Simulation summary

| compound | symmetry | system | experiment | theory | theoretical band-gap energy [eV] |
|---|---|---|---|---|---|
| antifluorite Mg2Ge | Fm-3m | - | band gap = 0.55 eV (cubic) | HSE06@PBE | 0.5 |
| Ge2ZrTiO8 | C222 | - | - | DFT-r2SCAN | 3.3 |
| (11-20) CdHfO3 surface | R3c | slab thickness = 5.5 Å | - | r2SCANh | 3.4 |
| InGaSe3 | R3m | - | - | DFT-HSE06 | 1.1 |
| (001) AlPO4 surface | P21 | slab thickness = 4.5 Å | bulk AlPO4 (phase not stated): optical gap = 8.1 eV | DFT-HSE06 | 7.4 |
| Ge2SeTe | Cm | - | - | DFT-r2SCAN | 0.6 |
| In3GaAl2As6 | Pm | - | - | r2SCAN+D3(BJ) | 0.7 |
| 3C-SiC | F-43m | - | band gap = 2.2 eV (3C, bulk) | DFT-r2SCAN | 1.7 |
| InGa5N6 | R3 | - | - | DFT-PBE | 1.5 |
| SrCaScVO6 | I-4 | - | - | DFT-HSE06 | 2.8 |
| BN | P-6m2 | sheet, 2 layers | BN (P-6m2): optical gap = 6.1 eV (film, 1 layer, 10 K, deep-UV reflectance and photoluminescence) | DFT-PBEsol | 4.4 |
| Pb2SnO3 | P21/m | - | - | HSE06@PBE | 1.0 |
| 2H-CuInO2 | P63/mmc | (11-20) surface, 5.0 Å film | - | DFT-PBEsol | 0.3 |
| In2PAs | I-42d | (110) surface, 4.3 Å film | - | DFT-PBE | 1.7 |
| beta-Ga2O3 | C2/m | (100) surface, 6.0 Å film | bulk Ga2O3 (β, C2/m): optical gap = 4.7 eV (single crystal, (100) face, UV transmission) | DFT-PBEsol | 2.2 |
| LiC | Immm | - | - | DFT-HSE06 | 4.6 |
| WMoS4 | Pmma | two-dimensional (2D) nanosheet, 1-layer | WMoS4 (alloy, P63/mmc): optical gap = 1.87 eV (1 layer, reflectance contrast at room temperature) | optB88-vdW | 1.7 |
| CsCl-type FeRh | - | - | - | DFT-PBE | 0.0 |
| FeCo2 | I4/mmm | (001) surface, 21.3 Å film | - | DFT-PBE | 0.0 |
| WSSe | P-3m1 | sheet, 2 layers | WSSe (P3m1): optical gap = 1.9 eV (film, 1 layer, 0 K, photoluminescence) | HSE06@PBE | 1.5 |
| (010) GaAlN2 surface | Pmc21 | slab thickness = 16.3 Å | - | PBE0@PBE | 4.4 |
| GaAl5SbAs5 | Pm | - | - | DFT-PBEsol | 0.7 |
| DyMn2Si2 | I4/mmm | (100) surface, 3.9 Å film | - | DFT-PBEsol | 0.0 |
| InGaSSe | R3m | two-dimensional (2D) nanosheet, 1-layer | - | PBE0@PBE | 3.4 |